crystal & space group & case & observed & functional & remark & result \\
\hline
Ba$_2$ZnSn & P2$_1$/m & - & - & GGA-PBEsol & - & shear modulus (VRH average) 12.31 GPa; Young's modulus E in the Hill approximation 31.39 GPa; VRH Poisson's ratio 0.275; polycrystalline P-wave velocity 2.737 km/s; transverse sound velocity v$_t$ of the polycrystalline aggregate 1.526 km/s; Θ$_D$ (elastic) 153.2 K \\
Pb$_4$S$_2$SeTe & Pm & S$_{\mathrm{Se}}$ (q = 0) defect, 32-site supercell, all Δμ = 0 relative to the elemental phases & - & DFT-LDA & doubtful: it includes the strain energy of another functional's geometry & formation energy E$_f$ -0.03 eV \\
MgAgSn (110) & F$\bar{4}$3m & 13.7 Å thick film & - & DFT-LDA & - & density of states within about 0.2 eV of the Fermi energy 0.473 states/eV per atom \\
Zn4SSeTe2 & Pmm2 & neutral selenium-on-sulfur antisite (SeS), relative to the pure elements, supercell of 32 atoms & - & r2SCAN+D4 & - & formation energy E$_f$ 0.24 eV \\
14H-PbI2 & P3m1 & sheet, 4 layers & - & r2SCAN+rVV10 & - & electron affinity 3.79 eV \\
SrCr$_2$As$_2$ & I4/mmm & Vac$_{\mathrm{Cr}}$ (q = 0) defect, 25-site supercell, all Δμ = 0 relative to the elemental phases & - & OFR2 & not the ground state; doubtful: it includes the strain energy of another functional's geometry & formation energy E$_f$ 0.25 eV \\
copper(II) tantalate (CuTa$_2$O$_6$) & P$\bar{1}$ & (001) slab, 17.8 Å thick film & - & r²SCAN & not the ground state & net magnetization 0.11 μB per atom \\
Ti$_3$VN$_2$ & Imma & - & - & GGA-PBEsol & - & average volume per atom 11.6 Å^3/atom \\
Sr$_2$Cu$_3$InGe$_4$ & P$\bar{4}$m2 & Ga$_{\mathrm{In}}$ defect, 1/4 substitution & - & HSE & - & density of states within about 0.4 eV of the Fermi energy 0.269 states/eV per atom \\
BaSr3O4 & Cmmm & Pb substituting for Ba, 1 in 4 & - & r2SCAN+SOC & - & theoretical widest band gap in the vicinity of the Fermi level 2.873 eV; theoretical energy separation between the highest filled and lowest empty states 2.873 eV \\
SrAu$_2$P (100) & I$\bar{4}$m2 & 4.3 Å thick film & - & HSE & - & theoretical bandgap 0.00 eV \\
MgRh$_2$Bi$_4$ & R$\bar{3}$m & - & - & rev-vdW-DF2 & - & density of states within about 0.2 eV of the Fermi energy 0.497 states/eV per atom \\
Zr$_2$Ti$_2$C$_3$ & C2/m & - & - & GGA-PBEsol & - & bulk modulus K 188 GPa \\
HfRu$_3$C & Pm$\bar{3}$m & Ta$_{\mathrm{Hf}}$ defect, 1/8 substitution & - & HSE03 & - & density of states within about 0.4 eV of the Fermi energy 0.236 states/eV per atom \\
vacancy-ordered double perovskite Rb2TiCl6 & Fm-3m & - & volume = 27.13 Å³/atom (diffraction) & PET-OMat-S+D3(BJ) (machine-learned potential) & - & average volume per atom 27.3 Å^3/atom \\
Sc$_2$SbTe & P4/mmm & - & - & HSE & doubtful & density of states within about 0.4 eV of the Fermi energy 0.382 states/eV per atom \\
Mg$_5$Cu$_4$Zn (101) & P4/mmm & 9.2 Å thick film & - & WC & - & work function Φ 3.35 eV \\
Sn3Si5 & I-42m & C substituting for Sn (site 1 of 2), 1 in 15 & - & r²SCAN & - & cell length a 5.778 Å; unit-cell edge length c 11.53 Å; mean dopant-site bond length (CN = 4) 2.014 Å; ΔV/V (per-atom volumes) -4.538 % \\
HfZrV$_4$ & F$\bar{4}$3m & Va$_{\mathrm{Hf}}$ (q = 0) defect, 24-site supercell & - & HSE & - & density of states within about 0.4 eV of the Fermi energy 0.930 states/eV per atom \\
PbZrO3 & R-3 & - & - & r2SCAN+rVV10 & - & hole eff. mass (directional harmonic avg.) 0.820 m₀ \\
Ti2Mo2Ru & I4/mmm & (110) surface, 4.4 Å film & - & rMS-RPBEl & - & density of states within about 0.2 eV of the Fermi energy 1.166 states/eV per atom \\
Bi2STeI2 & - & neutral S-on-Te antisite in a sheet, 36-atom cell, from the pure elements & - & GGA-PBEsol & - & formation energy E$_f$ -0.34 eV \\
MnFeSi$_2$ & Fm$\bar{3}$m & Re$_{\mathrm{Mn}}$ defect, 1/8 substitution & - & r2SCAN-L & - & density of states within about 0.4 eV of the Fermi energy 0.731 states/eV per atom \\
TaNbWSi$_6$ (100) & Fmm2 & 6.9 Å thick film & - & GGA-PBEsol & - & work function Φ 4.17 eV \\
Nb$_2$PtSi$_2$ & C2/m & Co$_{\mathrm{Pt}}$ defect, 1/6 substitution & - & r²SCAN & - & substitutional energy 0.56 eV \\
HfZr$_2$Ru$_3$Co$_3$Al$_3$ & Imm2 & - & - & GGA-PBEsol & - & density of states within about 0.4 eV of the Fermi energy 0.276 states/eV per atom; shear modulus (VRH average) 101.0 GPa; Young's modulus E in the Hill approximation 259.0 GPa; maximum zone-centre phonon frequency ω$_{max}$ of the modelled cell 330.6 cm⁻¹; mixing enthalpy with respect to F$\bar{4}$3m HfRuCoAl and F$\bar{4}$3m ZrRuCoAl 0.244 meV per atom; VRH Poisson's ratio 0.282 \\
HfTi4N5 & I4/mmm & Ta substituting for Hf, 1 in 5 & - & TM & - & density of states within about 0.4 eV of the Fermi energy 0.416 states/eV per atom \\
WRu$_2$Ni$_2$ & Fmm2 & - & - & HSE & - & theoretical bandgap 0.00 eV \\
CsNa2Bi & Fm-3m & (110) surface, 11.5 Å film & - & HSE & doubtful: it includes the strain energy of another functional's geometry & specific surface energy 0.07 J m⁻² \\
ZrMoN (100) & P4/nmm & 11.2 Å thick film & - & r²SCAN & - & density of states within about 0.2 eV of the Fermi energy 0.581 states/eV per atom \\
La$_5$PtZn$_4$ (110) & P4/mmm & 10.5 Å thick film & - & PET-OMat-S (machine-learned potential) & - & specific surface energy 0.62 J m⁻² \\
Mn6Co5Ni & Immm & neutral Mn vacancy (next to 6 Co and 2 Ni), 24-atom cell & - & GGA-PBEsol & - & density of states within about 0.4 eV of the Fermi energy 0.976 states/eV per atom; spin polarisation in the vicinity of the Fermi level 58.15 %; net spin magnetisation per cell 43.66 Bohr magnetons; largest atomic spin magnetic moment 2.789 Bohr magnetons \\